First-principles data

| compound | symmetry | functional | remark | result | lab value |
|---|---|---|---|---|---|
| calcium oxide | - | PBE0 | - | shear modulus of a randomly oriented polycrystal 80.8 GPa; polycrystalline Young's modulus E 196 GPa; isotropic Poisson's ratio 0.215; C11 222 GPa; C12 61.4 GPa; C13 61.4 GPa | shear modulus 81 GPa, Young's modulus 181 GPa (polycrystal, 273 K), Poisson's ratio 0.223 (rock salt, 273 K, Hill average of single-crystal constants, ultrasonic pulse), C11 224 GPa (cubic), C12 62 GPa (200 K) |
| hcp hafnium | P63/mmc, no. 194 | vdW-DF-cx | - | shear modulus of a randomly oriented polycrystal 56.6 GPa; polycrystalline Young's modulus E 146 GPa; isotropic Poisson's ratio 0.289; C11 191 GPa; C12 75.3 GPa; C13 74.8 GPa | shear modulus 55.8 GPa (polycrystal average from elastic constants), Young's modulus 138 GPa (hcp, 294 K), Poisson's ratio 0.26 (hcp), C11 181.1 GPa (α, hcp, single crystal, 298 K, adiabatic), C12 77.2 GPa (α, hcp, single crystal, 298 K, adiabatic), C13 65.8 GPa (hcp, single crystal, 73 K, contains 4.1 mass% Zr) |
| hexagonal SrIn2As2 | P63/mmc, no. 194 | r2SCAN+D4 | - | shear modulus of a randomly oriented polycrystal 33.3 GPa; polycrystalline Young's modulus E 82.1 GPa; isotropic Poisson's ratio 0.235; C11 98.2 GPa; C12 28.2 GPa; C13 28.9 GPa | - |
| cubic iron monoaluminide | Pm-3m, no. 221 | AM05 | - | shear modulus of a randomly oriented polycrystal 113 GPa; polycrystalline Young's modulus E 283 GPa; isotropic Poisson's ratio 0.253; C11 283 GPa; C12 145 GPa; C13 145 GPa | Young's modulus 263 GPa (ordered bcc) |
| Ca(OH)2 | P-3m1 | GGA-PBEsol | - | shear modulus of a randomly oriented polycrystal 21.3 GPa; polycrystalline Young's modulus E 54.0 GPa; isotropic Poisson's ratio 0.267; C11 107 GPa; C12 34.9 GPa; C13 12.1 GPa | shear modulus 21.2 GPa (single crystal, Brillouin scattering), Young's modulus 38 GPa, Poisson's ratio 0.305, C11 102.8 GPa (single crystal, Brillouin scattering), C12 36.18 GPa (portlandite), C13 8.4 GPa (portlandite, single crystal, Brillouin spectroscopy) |
| hexagonal Cs2W3O9(TeO3) | P63, no. 173 | revTPSS | - | shear modulus of a randomly oriented polycrystal 25.1 GPa; polycrystalline Young's modulus E 64.1 GPa; isotropic Poisson's ratio 0.278; C11 148 GPa; C12 57.2 GPa; C13 23.6 GPa | - |
| CsCl-type thallium bromide | Pm-3m, no. 221 | revTPSS | - | shear modulus of a randomly oriented polycrystal 11.6 GPa; polycrystalline Young's modulus E 30.0 GPa; isotropic Poisson's ratio 0.291; C11 40.4 GPa; C12 15.8 GPa; C13 15.8 GPa | shear modulus 8.7 GPa, Young's modulus 24 GPa, Poisson's ratio 0.32, C11 37.6 GPa (cubic, single crystal, 298 K), C12 14.58 GPa (cubic, single crystal, 298 K) |
| monoclinic Mg7Si4O14(OH)2 | C2, no. 5 | GGA-PBE | - | shear modulus of a randomly oriented polycrystal 82.7 GPa; polycrystalline Young's modulus E 204 GPa; isotropic Poisson's ratio 0.235 | - |
| RbTiO(PO4) | Pna21 | PBE+D3 | - | shear modulus of a randomly oriented polycrystal 50.6 GPa; polycrystalline Young's modulus E 126 GPa; isotropic Poisson's ratio 0.247; C11 154 GPa; C12 41.3 GPa; C13 45.8 GPa | - |
| tetragonal manganese(II,III) oxide | I41/amd, no. 141 | PBE+D3 | D3 may have made this false | shear modulus of a randomly oriented polycrystal 41.2 GPa; polycrystalline Young's modulus E 112 GPa; isotropic Poisson's ratio 0.354; C11 238 GPa; C12 90.5 GPa; C13 94.9 GPa | - |
| EuF2 | Fm-3m | r2SCAN0 | - | shear modulus of a randomly oriented polycrystal 34.7 GPa; polycrystalline Young's modulus E 90.5 GPa; isotropic Poisson's ratio 0.306; C11 128 GPa; C12 52.8 GPa; C13 52.8 GPa | shear modulus 30.79 GPa (fluorite, single crystal, 300 K, Hill average of single-crystal constants, ultrasonic pulse), Poisson's ratio 0.294 (fluorite, single crystal, 300 K, Hill average of single-crystal constants, ultrasonic pulse), C11 121.6 GPa (fluorite, single crystal, 77 K, ultrasonic), C12 43.4 GPa (fluorite, single crystal, 300 K, ultrasonic) |
| δ-molybdenum mononitride | P63mc, no. 186 | DFT-LDA | - | shear modulus of a randomly oriented polycrystal 243 GPa; polycrystalline Young's modulus E 602 GPa; isotropic Poisson's ratio 0.241; C11 609 GPa; C12 222 GPa; C13 258 GPa | shear modulus 190 GPa (ultrasonic sound velocities) |
| cubic strontium germanate | - | HSEsol | - | shear modulus of a randomly oriented polycrystal 144 GPa; polycrystalline Young's modulus E 352 GPa; isotropic Poisson's ratio 0.220; C11 362 GPa; C12 133 GPa; C13 133 GPa | - |
| iodargyrite (silver iodide) | - | B3LYP | - | shear modulus of a randomly oriented polycrystal 6.31 GPa; polycrystalline Young's modulus E 17.3 GPa; isotropic Poisson's ratio 0.368; C11 30.5 GPa; C12 18.6 GPa; C13 15.7 GPa | shear modulus 4.4 GPa (β), Young's modulus 12 GPa (β), Poisson's ratio 0.4 (β), C11 29.3 GPa (β, single crystal, 298 K, constant electric field), C12 21.3 GPa (wurtzite, 298 K), C13 19.6 GPa (wurtzite, 298 K) |
| chalcopyrite CuGaS2 | I-42d | SCAN | - | shear modulus of a randomly oriented polycrystal 40.9 GPa; polycrystalline Young's modulus E 106 GPa; isotropic Poisson's ratio 0.299; C11 122 GPa; C12 70.3 GPa; C13 71.1 GPa | - |
| beta-gallium(II) sulfide | P63/mmc, no. 194 | optB88-vdW | - | shear modulus of a randomly oriented polycrystal 21.1 GPa; polycrystalline Young's modulus E 52.4 GPa; isotropic Poisson's ratio 0.243; C11 107 GPa; C12 27.9 GPa; C13 10.4 GPa | C11 157 GPa (β, single crystal, Brillouin scattering), C12 33.2 GPa (β, single crystal, Brillouin scattering), C13 15 GPa (β, single crystal, Brillouin scattering) |
| corundum-type V2O3 | R-3c | r2SCAN+rVV10 | - | shear modulus of a randomly oriented polycrystal 92.3 GPa; polycrystalline Young's modulus E 242 GPa; isotropic Poisson's ratio 0.309; C11 311 GPa; C12 127 GPa; C13 167 GPa | shear modulus 80.18 GPa (α-Al2O3 type (trigonal), single crystal, 273 K, Hill average, ultrasonic pulse), Poisson's ratio 0.294 (α-Al2O3 type (trigonal), single crystal, 298 K, Hill average, ultrasonic pulse), C11 216 GPa (trigonal, single crystal, 293 K, ultrasonic), C12 71.5 GPa (high-temperature metallic phase, 298 K), C13 148 GPa (trigonal, single crystal, 293 K, ultrasonic) |
| perovskite potassium nickel trifluoride | Pm-3m, no. 221 | rev-vdW-DF2 | - | shear modulus of a randomly oriented polycrystal 42.4 GPa; polycrystalline Young's modulus E 109 GPa; isotropic Poisson's ratio 0.281; C11 157 GPa; C12 45.5 GPa; C13 45.5 GPa | shear modulus 45.6 GPa (VRH average of elastic constants of Rousseau et al.), Poisson's ratio 0.273 (perovskite, 298 K, Hill average of measured single-crystal constants, ultrasonic pulse) |
| rock-salt palladium hydride | - | GGA-PBE | - | shear modulus of a randomly oriented polycrystal 37.4 GPa; polycrystalline Young's modulus E 105 GPa; isotropic Poisson's ratio 0.400; C11 199 GPa; C12 163 GPa; C13 163 GPa | - |
| 2H-zinc sulfide | - | HSEsol | - | shear modulus of a randomly oriented polycrystal 35.1 GPa; polycrystalline Young's modulus E 92.1 GPa; isotropic Poisson's ratio 0.311; C11 130 GPa; C12 61.8 GPa; C13 48.5 GPa | shear modulus 33.3 GPa (single crystal), Young's modulus 87.3 GPa (single crystal), Poisson's ratio 0.31 (single crystal), C11 122 GPa (single crystal, ultrasonic), C12 60 GPa (wurtzite (2H), single crystal, 298 K), C13 50.9 GPa |
| CsCl-type LaAg | - | SCAN | - | shear modulus of a randomly oriented polycrystal 20.9 GPa; polycrystalline Young's modulus E 56.0 GPa; isotropic Poisson's ratio 0.343; C11 83.3 GPa; C12 47.3 GPa; C13 47.3 GPa | C11 60.3 GPa (270 K, elastic constant measurement), C12 43.2 GPa (270 K, elastic constant measurement) |
| aluminate sodalite Ca4Al6WO16 | I-43m, no. 217 | vdW-DF2 | - | shear modulus of a randomly oriented polycrystal 34.6 GPa; polycrystalline Young's modulus E 90.8 GPa; isotropic Poisson's ratio 0.313; C11 106 GPa; C12 68.0 GPa; C13 68.0 GPa | - |
| B1 yttrium antimonide | - | PBE+D3 | - | shear modulus of a randomly oriented polycrystal 38.2 GPa; polycrystalline Young's modulus E 95.9 GPa; isotropic Poisson's ratio 0.256; C11 167 GPa; C12 14.8 GPa; C13 14.8 GPa | - |
| mullite-type BiMn2O5 | - | HSEsol | - | shear modulus of a randomly oriented polycrystal 79.8 GPa; polycrystalline Young's modulus E 205 GPa; isotropic Poisson's ratio 0.284; C11 175 GPa; C12 116 GPa; C13 94.2 GPa | - |
| ErVO4 | I41/amd | r2SCANh | - | shear modulus of a randomly oriented polycrystal 59.0 GPa; polycrystalline Young's modulus E 157 GPa; isotropic Poisson's ratio 0.330; C11 280 GPa; C12 55.3 GPa; C13 95.3 GPa | C11 256.6 GPa (Brillouin scattering), C12 53 GPa (Brillouin scattering), C13 79 GPa (Brillouin scattering) |
| B1 strontium selenide | - | DFT-LDA | - | shear modulus of a randomly oriented polycrystal 31.5 GPa; polycrystalline Young's modulus E 78.2 GPa; isotropic Poisson's ratio 0.239; C11 120 GPa; C12 15.2 GPa; C13 15.2 GPa | - |
| KAl3(SO4)2(OH)6 | R-3m | rVV10 | - | shear modulus of a randomly oriented polycrystal 53.2 GPa; polycrystalline Young's modulus E 127 GPa; isotropic Poisson's ratio 0.192; C11 185 GPa; C12 49.7 GPa; C13 31.0 GPa | - |
| cubic zirconium tungstate | P213, no. 198 | r2SCAN0 | - | shear modulus of a randomly oriented polycrystal 34.9 GPa; polycrystalline Young's modulus E 94.4 GPa; isotropic Poisson's ratio 0.352; C11 166 GPa; C12 76.6 GPa; C13 76.6 GPa | C11 161.8 GPa (0 K, resonant ultrasound), C12 75.5 GPa (0 K, resonant ultrasound) |
| C16 Zr2Ni | I4/mcm, no. 140 | vdW-DF2 | - | shear modulus of a randomly oriented polycrystal 15.3 GPa; polycrystalline Young's modulus E 43.8 GPa; isotropic Poisson's ratio 0.433; C11 143 GPa; C12 115 GPa; C13 84.4 GPa | C11 154.77 GPa (single crystal, 293 K), C12 128.2 GPa (single crystal, 293 K), C13 85 GPa (CuAl2 (C16) type); Zr2Ni (I4/mcm): Young's modulus 76.82 GPa (polycrystal, film, nanoindentation) |
| ilmenite iron(II) titanate | R-3, no. 148 | AM05 | - | shear modulus of a randomly oriented polycrystal 65.8 GPa; polycrystalline Young's modulus E 178 GPa; isotropic Poisson's ratio 0.350; C11 324 GPa; C12 170 GPa; C13 134 GPa | - |
| dimorphite (As4S3) | Pnma | r2SCAN+rVV10 | - | shear modulus of a randomly oriented polycrystal 6.11 GPa; polycrystalline Young's modulus E 15.5 GPa; isotropic Poisson's ratio 0.270; C11 19.6 GPa; C12 8.1 GPa; C13 7.4 GPa | - |
| rock-salt europium telluride | Fm-3m, no. 225 | B3LYP | - | shear modulus of a randomly oriented polycrystal 21.8 GPa; polycrystalline Young's modulus E 53.3 GPa; isotropic Poisson's ratio 0.223; C11 74.6 GPa; C12 10.8 GPa; C13 10.8 GPa | C11 93.6 GPa (77.6 K), C12 6.7 GPa (single crystal, 77.6 K, ultrasonic velocities) |